DFT results

Formula & Symmetry & System & Functional & Remark & Result & observed \\
\hline
Y$_{2}$Cu$_{3}$AlGa & Cm, no. 8 & - & GAM & - & electronic density of states near the Fermi level (within about 0.4 eV) 0.590 states/eV per atom; Y$_{2}$Cu$_{3}$Ga$_{2}$–Y$_{2}$Cu$_{3}$Al$_{2}$ mixing energy (C2/m endmembers as reference) 1.720 meV atom⁻¹ & - \\
Au2Al & Pnma & (001) surface, 17.7 Å film & DFT-LDA & - & calculated band gap E$_{g}$ 0.00 eV & bulk Au2Al (phase not stated): band gap = 0 eV (metallic, no gap) \\
Ca10N4Se3S & P1 & - & r²SCAN & doubtful & harmonic average of the effective mass of holes over crystal directions 0.718 m₀ & - \\
Ni$_{6}$Co$_{8}$AlRu & I4/mmm, no. 139 & - & PET-OMat-S (machine-learned potential) & - & Hill shear modulus 90.77 GPa; Hill-averaged Young's modulus 232.2 GPa; Γ-point frequency of the computational cell's topmost phonon branch 332.6 cm⁻¹; VRH Poisson's ratio 0.279; polycrystalline P-wave velocity 5.778 km s⁻¹; polycrystalline transverse sound velocity 3.200 km s⁻¹ & - \\
Mg$_{5}$Rh$_{6}$Te(010) surface & Cmmm, no. 65 & 6.6 Å slab & r²SCAN & - & electronic density of states near the Fermi level (within about 0.2 eV) 0.547 states/eV per atom & - \\
zinc telluride & R$\bar{3}$m, no. 166 & - & PET-MAD-S 1.6+D3(BJ) (machine-learned potential) & - & volume 27.4 A^3/atom & ZnTe (F-43m): volume = 28.22 Å³/atom (diffraction) \\
RuRh$_{3}$Co$_{2}$(11$\bar{2}$0) surface & P3m1, no. 156 & 6.6 Å slab & r²SCAN & - & electronic density of states near the Fermi level (within about 0.2 eV) 1.184 states/eV per atom; spin polarization near the Fermi level -9.53 %; largest atomic spin magnetic moment 2.207 Bohr magnetons & - \\
Sr$_{2}$PdZnAl$_{6}$ & R$\bar{3}$, no. 148 & Pb replacing Al, site fraction 1/24 & OFR2 & - & electronic density of states near the Fermi level (within about 0.4 eV) 0.311 states/eV per atom & - \\
Cu$_{2}$InGaO$_{4}$ & P$\bar{3}$m1, no. 164 & neutral interstitial Cu, 32 atoms per supercell, pure elements as reference & r²SCAN & - & formation energy E$_{f}$ 2.89 eV & - \\
Ge₂SSeSn₂Te₂ & Pm & - & r2SCAN+rVV10 & - & average Se nearest-neighbor distance 2.532 Å & - \\
MgAgCuIn(110) surface & F$\bar{4}$3m, no. 216 & 9.2 Å slab & GGA-PBEsol & - & calculated band gap E$_{g}$ 0.00 eV & - \\
Ca$_{3}$ZnIn$_{4}$N$_{4}$ & I4mm, no. 107 & - & AM05 & doubtful: it includes the strain energy of another functional's geometry & CaInN–ZnInN mixing energy (P4/nmm endmembers as reference) 54.95 meV atom⁻¹ & - \\
SrPtZn(11$\bar{2}$0) surface & P$\bar{6}$m2, no. 187 & 8.6 Å slab & HSE12s+SOC & - & work function 3.07 eV & - \\
W3Ga & Pm-3n & - & GGA-PBEsol & - & electronic density of states near the Fermi level (within about 0.4 eV) 0.389 states/eV per atom & - \\
vanadium digermanide & P6$_{2}$22, no. 180 & - & GGA-PBEsol & - & volume 14.2 A^3/atom & - \\
SrPtPdO$_{6}$(11$\bar{2}$0) surface & P312, no. 149 & 7.8 Å slab & mBEEF & - & electronic density of states near the Fermi level (within about 0.2 eV) 0.961 states/eV per atom & - \\
Cd$_{2}$Zn$_{2}$SSe$_{3}$ & P3m1, no. 156 & Bi replacing Se (next to 4 Zn), site fraction 1/12 & HSE & - & calculated E$_{LUMO}$ − E$_{HOMO}$ 0.000 eV & - \\
LaAuSi & P63/mmc & neutral Si vacancy, 24-atom cell, from the pure elements & vdW-DF-cx & doubtful: it includes the strain energy of another functional's geometry & formation energy E$_{f}$ 2.32 eV & - \\
Ir$_{2}$PtGe$_{4}$(001) surface & C2/m, no. 12 & 5.6 Å slab & SOGGA & - & work function 4.54 eV & - \\
Sc$_{4}$Ir$_{2}$Pt(10$\bar{1}$1) surface & R$\bar{3}$m, no. 166 & 3.8 Å slab & GGA-PBEsol & - & electronic density of states near the Fermi level (within about 0.2 eV) 0.808 states/eV per atom & - \\
Ba3SrTa2O9 & P-3m1 & C substituting for O (6-fold site), 11.1% C & r²SCAN & doubtful: differences from other cells or methods may come from unequal k-meshes, smearings or other settings & largest atomic spin magnetic moment 1.246 Bohr magnetons & - \\
Ru$_{2}$CuAl$_{3}$ & P4/nmm, no. 129 & - & r2SCAN+SOC & - & electronic density of states near the Fermi level (within about 0.4 eV) 0.308 states/eV per atom & - \\
Sr$_{2}$Ag & Pnma, no. 62 & - & GGA-PBEsol & - & Debye temperature (elastic) 149.0 K & - \\
ScHfIr$_{2}$(100) surface & I4/mmm, no. 139 & 8.8 Å slab & r²SCAN & - & work function 4.25 eV & - \\